compound; symmetry; case; method; calculated smallest direct gap [eV]; lab value
InGa4AlN6; P3m1; -; PBE0@PBE; 2.867; -
diopside (CaMgSi2O6); -; under biaxial strain of -2% in the (001) plane; r2SCAN; 6.125; -
CdHgIn2Al2O8; Pm; under biaxial strain of -1.6% in the (001) plane; PBE; 0.533; -
In2AlPAs2; P3m1; -; PBE; 0.327; -
MgZnO2; P4/mmm; -; TPSS; 3.455; MgZnO2 (alloy, P63mc): band gap 4.5 eV (film)
Mg2YVO6; Cc; -; r²SCAN+rVV10; 2.497; -
BaPbTi2O6; Fm-3m; -; HSE06; 3.290; -
BaSrTi2O6; Cm; +5.4% [100]/[010] shear strain; PBE; 2.669; BaSrTi2O6 (alloy, Pm-3m): smallest direct gap 3.96 eV (film, optical transmittance)